Q: What does rSCAN give for CsRb2Au3 (space group P4/mmm) (remark: doubtful: it includes the strain energy of another functional's geometry)?
A: The enthalpy of formation is -0.29 eV per atom.

Q: What does r2SCAN+SOC give for tetragonal Sr2IrAuC (space group P4/mmm, no. 123)?
A: The enthalpy of formation is -0.48 eV per atom.

Task: estimate the DFT (PBEsol) result for tetragonal Ba3Sr (space group I4/mmm, no. 139).
Answer: enthalpy of formation 0.02 eV per atom

Q: What does hybrid DFT (HSE06) give for trigonal Cs3Ta2BiO9 (space group P-3m1, no. 164)?
A: The enthalpy of formation is -1.89 eV per atom.

Q: What does PET-MAD-S 1.6 (machine-learned potential) give for monoclinic Ca2Cu4SeS3 (space group Cm, no. 8)?
A: The enthalpy of formation is -1.08 eV per atom.

Q: What does DFT (r2SCAN) give for monoclinic TaMoW2 (space group P2/m, no. 10)?
A: The enthalpy of formation is -0.09 eV per atom.

Task: estimate the DFT (LDA) result for rhombohedral MgLa2SiO6 (space group R-3, no. 148) (remark: doubtful: it includes the strain energy of another functional's geometry).
Answer: enthalpy of formation -3.53 eV per atom

Q: What does vdW-DF give for Zr2TaVN4 (space group P3m1) (remark: doubtful: it includes the strain energy of another functional's geometry)?
A: The enthalpy of formation is -1.46 eV per atom.

Q: What does DFT (r2SCAN) give for orthorhombic Ra2Zn4AsP3 (space group Amm2, no. 38)?
A: The enthalpy of formation is -0.77 eV per atom.

Q: What does DFT (r2SCAN) give for vacancy-ordered double perovskite Cs2TeCl6 (space group Fm-3m, no. 225)?
A: The enthalpy of formation is -1.52 eV per atom.

Task: estimate the hybrid DFT (HSE06) result for AuSn2In (space group P4/mmm) (remark: doubtful: it includes the strain energy of another functional's geometry).
Answer: enthalpy of formation 0.08 eV per atom

Q: What does WC give for cubic LiMgHgP (space group F-43m, no. 216)?
A: The enthalpy of formation is -0.52 eV per atom.

Task: estimate the RPA@PBEsol result for ZrTiFe2 (space group P4/mmm) (remark: doubtful: it includes the strain energy of another functional's geometry).
Answer: enthalpy of formation -0.23 eV per atom

Q: What does DFT (r2SCAN) give for TiNbNi (space group Fmmm)?
A: The enthalpy of formation is -0.25 eV per atom.

Task: estimate the DFT (PBEsol) result for rhombohedral AuSn2 (space group R-3m, no. 166).
Answer: enthalpy of formation -0.15 eV per atom
Experiment gives AuSn2 (Pbca) a formation enthalpy of -42.61 kJ/mol (solution calorimetry).

Task: estimate the hybrid DFT (HSE06) result for SrTiF6 (space group Fm-3m).
Answer: enthalpy of formation -3.84 eV per atom

Q: What does hybrid DFT (HSE06) give for Ca2YS3 (space group P-3m1)?
A: The enthalpy of formation is -2.27 eV per atom.

Task: estimate the BLYP result for rhombohedral YGaO3 (space group R3c, no. 161) (remark: doubtful: it includes the strain energy of another functional's geometry).
Answer: enthalpy of formation -2.68 eV per atom

Task: estimate the N12 result for hexagonal InGa2As3 (space group P63mc, no. 186).
Answer: enthalpy of formation -0.24 eV per atom

Q: What does PET-OMat-S (machine-learned potential) give for tetragonal Ba3Y2S6 (space group I4/mmm, no. 139)?
A: The enthalpy of formation is -2.05 eV per atom.

Q: What does r2SCAN+rVV10 give for L12 TiNi3 (space group Pm-3m) (remark: doubtful: it includes the strain energy of another functional's geometry)?
A: The enthalpy of formation is -0.45 eV per atom.
Experiment gives TiNi3 (D024, P63/mmc) a formation enthalpy of -0.363 eV/atom.

Q: What does DFT (PBEsol) give for orthorhombic Ba4Hf3TiO12 (space group Amm2, no. 38)?
A: The enthalpy of formation is -3.37 eV per atom.

Q: What does WC give for Zn2Si (space group Fm-3m)?
A: The enthalpy of formation is 0.17 eV per atom.

Task: estimate the DFT (LDA) result for monoclinic BaCaMg4Sb2Bi2 (space group Cm, no. 8).
Answer: enthalpy of formation -0.71 eV per atom